Computed values

At the r²SCAN level, ClCsO6Ti (P312) (biaxial ε∥ = -2.4%, (0001) plane) (remark: without LO-TO splitting) shows a highest-frequency Γ mode without LO–TO splitting of 801 1/cm.

According to AM05, HfZr2 intermetallic (P6/mmm) ((0001) in-plane biaxial strain of -1.5%, no out-of-plane cell relaxation) (remark: without LO-TO splitting) has a highest-frequency Γ mode without LO–TO splitting of 178 1/cm.

At the PBEsol level, Sc2Pd3Pt (R-3m) (remark: without LO-TO splitting) shows a highest-frequency Γ mode without LO–TO splitting of 316 1/cm.

At the r²SCAN level, Mg2OSe3 (P21) (at the lattice parameters of Mg2S3O) (remark: without LO-TO splitting) shows a highest-frequency Γ mode without LO–TO splitting of 527 1/cm.

According to PET-OMat-S (machine-learned potential), Cd2Se3TeZn2 (Pm) (remark: without LO-TO splitting) has a highest-frequency Γ mode without LO–TO splitting of 190 1/cm.

According to PBEsol, silicon (C2/m) (-1% axial strain in the [100] direction) (remark: without LO-TO splitting) has a highest-frequency Γ mode without LO–TO splitting of 534 1/cm. When unstrained Si (diamond cubic, Fd-3m) is measured, the highest zone-centre phonon is 520 cm⁻¹ (single crystal, micro-Raman).

At the PET-OMat-S (machine-learned potential) level, strontium nickel arsenide (SrNi2As2) (I4/mmm) (remark: without LO-TO splitting) shows a highest-frequency Γ mode without LO–TO splitting of 223 1/cm.

At the HISS level, yttrium aluminum silicide (Y2AlSi2) (Immm) (remark: without LO-TO splitting) shows a highest-frequency Γ mode without LO–TO splitting of 403 1/cm.

At the PBEsol level, Sc3CuIn2Al3 intermetallic (P-62m) (remark: without LO-TO splitting) shows a highest-frequency Γ mode without LO–TO splitting of 332 1/cm.

At the PBEsol level, Y2PtGa3 intermetallic (Cm) (remark: without LO-TO splitting) shows a highest-frequency Γ mode without LO–TO splitting of 217 1/cm.

At the PBEsol level, SbScSe (P4/nmm) (remark: without LO-TO splitting) shows a highest-frequency Γ mode without LO–TO splitting of 255 1/cm.

At the PBEsol level, ordered Ga0.5Al0.5As (P3m1) (biaxial ε∥ = +0.5%, (0001) plane) (remark: without LO-TO splitting) shows a highest-frequency Γ mode without LO–TO splitting of 352 1/cm.